First-principles data

Q: What does MACE-MPA-0 (machine-learned potential) give for MgP2O6 (P-31m)?
A: The G_H is 104.6 GPa, the Young's modulus (Voigt–Reuss–Hill average) is 258.7 GPa, the second-order elastic constant C11 is 436.2 GPa, the second-order elastic constant C12 is 123.2 GPa, the second-order elastic constant C13 is 44.62 GPa and the second-order elastic constant C33 is 252.6 GPa.

Task: estimate the r²SCAN result for Heusler TiFe2Sn (Fm-3m).
Answer: G_H 127.0 GPa, Young's modulus (Voigt–Reuss–Hill average) 315.8 GPa, second-order elastic constant C11 371.8 GPa, second-order elastic constant C12 120.8 GPa and second-order elastic constant C44 128.1 GPa

Task: estimate the MACE-MPA-0 (machine-learned potential) result for γ′-Ni3Al (Pm-3m).
Answer: G_H 75.22 GPa, Young's modulus (Voigt–Reuss–Hill average) 195.2 GPa, second-order elastic constant C11 207.8 GPa, second-order elastic constant C12 136.8 GPa, second-order elastic constant C44 123.7 GPa and polycrystalline Poisson's ratio ν (Hill average) 0.297
When Ni3Al (Pm-3m) is measured, the shear modulus is 77.8 GPa (L1_2), the Young's modulus is 203.1 GPa (cubic L12, ceramic, 300 K), the C11 is 223 GPa (single crystal, 300 K), the C12 is 148.6 GPa (cubic, single crystal), the C44 is 125.8 GPa (cubic L12, single crystal) and the Poisson's ratio is 0.305 (cubic L12, ceramic, 300 K).

Q: What does PET-OMat-S (machine-learned potential) give for La2NiFeSi4 (Amm2)?
A: The G_H is 60.12 GPa, the Young's modulus (Voigt–Reuss–Hill average) is 148.6 GPa, the polycrystalline Poisson's ratio ν (Hill average) is 0.236, the speed of sound (longitudinal, polycrystalline) is 5.487 km s⁻¹, the polycrystalline transverse sound velocity is 3.227 km s⁻¹ and the Debye temperature derived from elastic moduli is 405.2 K.

Task: estimate the PET-MAD-S 1.6 (machine-learned potential) result for Rb2NaZnF6 (Fm-3m).
Answer: G_H 22.89 GPa, Young's modulus (Voigt–Reuss–Hill average) 58.63 GPa, polycrystalline Poisson's ratio ν (Hill average) 0.281, speed of sound (longitudinal, polycrystalline) 4.236 km s⁻¹, polycrystalline transverse sound velocity 2.340 km s⁻¹ and Debye temperature derived from elastic moduli 316.0 K

Task: estimate the PET-OMat-S (machine-learned potential) result for CoPd5Si3 (I-4m2).
Answer: G_H 49.82 GPa, Young's modulus (Voigt–Reuss–Hill average) 135.2 GPa, second-order elastic constant C11 222.7 GPa, second-order elastic constant C12 133.4 GPa, second-order elastic constant C13 115.1 GPa and second-order elastic constant C33 239.4 GPa

Task: estimate the PET-OMat-S (machine-learned potential) result for Au2Ag2Sn (C2/c).
Answer: G_H 11.60 GPa, Young's modulus (Voigt–Reuss–Hill average) 33.28 GPa, polycrystalline Poisson's ratio ν (Hill average) 0.434, speed of sound (longitudinal, polycrystalline) 2.812 km s⁻¹, polycrystalline transverse sound velocity 0.959 km s⁻¹ and Debye temperature derived from elastic moduli 121.3 K

Q: What does MACE-MPA-0 (machine-learned potential) give for Hf9Co11 (I4/m)?
A: The G_H is 47.72 GPa, the Young's modulus (Voigt–Reuss–Hill average) is 129.7 GPa, the second-order elastic constant C11 is 220.5 GPa, the second-order elastic constant C12 is 114.0 GPa, the second-order elastic constant C13 is 120.1 GPa and the second-order elastic constant C33 is 228.5 GPa.

Q: What does MACE-MPA-0 (machine-learned potential) give for CaMgCu2P2 (P-3m1)?
A: The G_H is 33.86 GPa, the Young's modulus (Voigt–Reuss–Hill average) is 88.12 GPa, the second-order elastic constant C11 is 166.0 GPa, the second-order elastic constant C12 is 68.79 GPa, the second-order elastic constant C13 is 41.61 GPa and the second-order elastic constant C33 is 82.20 GPa.

Q: What does rev-vdW-DF2 give for SrAt2 (P-3m1) (on the lattice of CaAt2)?
A: The G_H is 8.76 GPa, the Young's modulus (Voigt–Reuss–Hill average) is 23.08 GPa, the second-order elastic constant C11 is 33.54 GPa, the second-order elastic constant C12 is 12.92 GPa and the second-order elastic constant C13 is 15.72 GPa.

Task: estimate the MACE-MPA-0 (machine-learned potential) result for CaB2O4 (Cccm).
Answer: G_H 62.07 GPa, Young's modulus (Voigt–Reuss–Hill average) 154.9 GPa, polycrystalline Poisson's ratio ν (Hill average) 0.248, speed of sound (longitudinal, polycrystalline) 7.886 km s⁻¹, polycrystalline transverse sound velocity 4.567 km s⁻¹ and Debye temperature derived from elastic moduli 700.0 K

Q: What does PET-OMat-S (machine-learned potential) give for Mn4TaNbO9 (P3c1)?
A: The G_H is 54.09 GPa, the Young's modulus (Voigt–Reuss–Hill average) is 143.6 GPa, the second-order elastic constant C11 is 236.4 GPa, the second-order elastic constant C12 is 121.0 GPa, the second-order elastic constant C13 is 83.13 GPa and the second-order elastic constant C33 is 210.3 GPa.

Task: estimate the PBEsol+D3(BJ) result for AlOBr (Pmmn).
Answer: G_H 44.08 GPa, Young's modulus (Voigt–Reuss–Hill average) 107.3 GPa and polycrystalline Poisson's ratio ν (Hill average) 0.217

Task: estimate the MEAM (force field) result for Fe5Co2Ni (R3m).
Answer: G_H 71.15 GPa, Young's modulus (Voigt–Reuss–Hill average) 190.2 GPa, second-order elastic constant C11 329.1 GPa, second-order elastic constant C12 141.0 GPa, second-order elastic constant C13 107.4 GPa and second-order elastic constant C33 378.8 GPa

Task: estimate the GFN1-xTB (tight binding) result for Pb3HgSe4 (P1) (remark: doubtful).
Answer: G_H 43.04 GPa, Young's modulus (Voigt–Reuss–Hill average) 110.7 GPa, polycrystalline Poisson's ratio ν (Hill average) 0.286, speed of sound (longitudinal, polycrystalline) 3.930 km s⁻¹, polycrystalline transverse sound velocity 2.150 km s⁻¹ and Debye temperature derived from elastic moduli 242.9 K

Task: estimate the r²SCAN result for In2GaBSb4 (I-42m).
Answer: G_H 31.10 GPa, Young's modulus (Voigt–Reuss–Hill average) 78.36 GPa, second-order elastic constant C11 82.26 GPa, second-order elastic constant C12 38.21 GPa, second-order elastic constant C13 39.94 GPa and second-order elastic constant C33 89.14 GPa

Q: What does PET-OMat-S (machine-learned potential) give for Ce2Cu2Cd (Immm)?
A: The G_H is 24.67 GPa, the Young's modulus (Voigt–Reuss–Hill average) is 65.04 GPa, the polycrystalline Poisson's ratio ν (Hill average) is 0.318, the speed of sound (longitudinal, polycrystalline) is 3.413 km s⁻¹, the polycrystalline transverse sound velocity is 1.762 km s⁻¹ and the Debye temperature derived from elastic moduli is 210.5 K.

Q: What does PET-OMat-S (machine-learned potential) give for SrLi2Au2Al2 (R-3m)?
A: The G_H is 12.44 GPa, the Young's modulus (Voigt–Reuss–Hill average) is 33.93 GPa, the second-order elastic constant C11 is 97.40 GPa, the second-order elastic constant C12 is 45.38 GPa, the second-order elastic constant C13 is 22.31 GPa and the second-order elastic constant C33 is 42.73 GPa.

Task: estimate the MACE-MPA-0 (machine-learned potential) result for Mg3HfTi2Ni6 (Cmmm).
Answer: G_H 42.49 GPa, Young's modulus (Voigt–Reuss–Hill average) 110.0 GPa, polycrystalline Poisson's ratio ν (Hill average) 0.294, speed of sound (longitudinal, polycrystalline) 4.739 km s⁻¹, polycrystalline transverse sound velocity 2.558 km s⁻¹ and Debye temperature derived from elastic moduli 345.4 K

Task: estimate the PET-OMat-S (machine-learned potential) result for CuAl3As2S2 (P-4m2).
Answer: G_H 37.62 GPa, Young's modulus (Voigt–Reuss–Hill average) 96.12 GPa, second-order elastic constant C11 136.2 GPa, second-order elastic constant C12 28.58 GPa, second-order elastic constant C13 54.79 GPa and second-order elastic constant C33 100.2 GPa

Q: What does PET-MAD-S 1.6+D3(BJ) (machine-learned potential) give for MgZnHg2Te4 (I-42m)?
A: The G_H is 15.19 GPa, the Young's modulus (Voigt–Reuss–Hill average) is 40.74 GPa, the second-order elastic constant C11 is 55.61 GPa, the second-order elastic constant C12 is 36.45 GPa, the second-order elastic constant C13 is 37.04 GPa and the second-order elastic constant C33 is 52.34 GPa.

Q: What does MACE-MPA-0 (machine-learned potential) give for Sr2AuAl (R3m)?
A: The G_H is 9.39 GPa, the Young's modulus (Voigt–Reuss–Hill average) is 24.19 GPa, the second-order elastic constant C11 is 42.00 GPa, the second-order elastic constant C12 is 18.40 GPa, the second-order elastic constant C13 is 11.64 GPa and the second-order elastic constant C33 is 19.66 GPa.

Q: What does MACE-MPA-0 (machine-learned potential) give for Sc3In2Ga2N7 (R3m)?
A: The G_H is 86.51 GPa, the Young's modulus (Voigt–Reuss–Hill average) is 223.9 GPa, the second-order elastic constant C11 is 345.4 GPa, the second-order elastic constant C12 is 135.4 GPa, the second-order elastic constant C13 is 87.46 GPa and the second-order elastic constant C33 is 324.0 GPa.

Q: What does SevenNet-0 (machine-learned potential) give for In4SiO8 (C2/m)?
A: The G_H is 44.91 GPa, the Young's modulus (Voigt–Reuss–Hill average) is 117.4 GPa, the polycrystalline Poisson's ratio ν (Hill average) is 0.307, the speed of sound (longitudinal, polycrystalline) is 5.293 km s⁻¹, the polycrystalline transverse sound velocity is 2.794 km s⁻¹ and the Debye temperature derived from elastic moduli is 389.0 K.

Task: estimate the PET-OMAD-S (machine-learned potential) result for Y5CN4 (I4/m).
Answer: G_H 104.8 GPa, Young's modulus (Voigt–Reuss–Hill average) 255.6 GPa, second-order elastic constant C11 294.4 GPa, second-order elastic constant C12 77.64 GPa, second-order elastic constant C13 79.06 GPa and second-order elastic constant C33 306.1 GPa

Q: What does r²SCAN give for RbCdInCl6 (P312)?
A: The G_H is 6.71 GPa, the Young's modulus (Voigt–Reuss–Hill average) is 17.79 GPa, the second-order elastic constant C11 is 36.49 GPa, the second-order elastic constant C12 is 19.11 GPa and the second-order elastic constant C13 is 12.28 GPa.

Task: estimate the r²SCAN result for Al2NP (Pmn21).
Answer: G_H 68.00 GPa, Young's modulus (Voigt–Reuss–Hill average) 172.8 GPa, polycrystalline Poisson's ratio ν (Hill average) 0.270, Vickers hardness predicted by an empirical model 10.27 GPa and speed of sound (longitudinal, polycrystalline) 8.768 km s⁻¹

Q: What does GGA-PBEsol give for Al3BAs4 (Cm)?
A: The G_H is 47.38 GPa, the Young's modulus (Voigt–Reuss–Hill average) is 119.0 GPa, the polycrystalline Poisson's ratio ν (Hill average) is 0.256, the Vickers hardness predicted by an empirical model is 7.154 GPa and the speed of sound (longitudinal, polycrystalline) is 6.029 km s⁻¹.

Task: estimate the PET-OMat-S (machine-learned potential) result for Ag4Au5Pd (P2/m).
Answer: G_H 24.12 GPa, Young's modulus (Voigt–Reuss–Hill average) 67.63 GPa, polycrystalline Poisson's ratio ν (Hill average) 0.402, speed of sound (longitudinal, polycrystalline) 3.190 km s⁻¹, polycrystalline transverse sound velocity 1.293 km s⁻¹ and Debye temperature derived from elastic moduli 167.8 K

Q: What does LDA give for KTlBiH (P3m1)?
A: The G_H is 12.79 GPa, the Young's modulus (Voigt–Reuss–Hill average) is 32.12 GPa, the second-order elastic constant C11 is 61.56 GPa, the second-order elastic constant C12 is 22.83 GPa and the second-order elastic constant C13 is 12.96 GPa.

Task: estimate the SevenNet-l3i5 (machine-learned potential) result for CdTaNi2 (P4/mmm).
Answer: G_H 23.00 GPa, Young's modulus (Voigt–Reuss–Hill average) 64.89 GPa, second-order elastic constant C11 149.3 GPa, second-order elastic constant C12 140.3 GPa, second-order elastic constant C13 92.10 GPa and second-order elastic constant C33 154.1 GPa

Q: What does PET-OMAD-S (machine-learned potential) give for Ba2BiBr (R-3m)?
A: The G_H is 13.22 GPa, the Young's modulus (Voigt–Reuss–Hill average) is 32.99 GPa, the second-order elastic constant C11 is 44.32 GPa, the second-order elastic constant C12 is 18.00 GPa, the second-order elastic constant C13 is 13.92 GPa and the second-order elastic constant C33 is 25.19 GPa.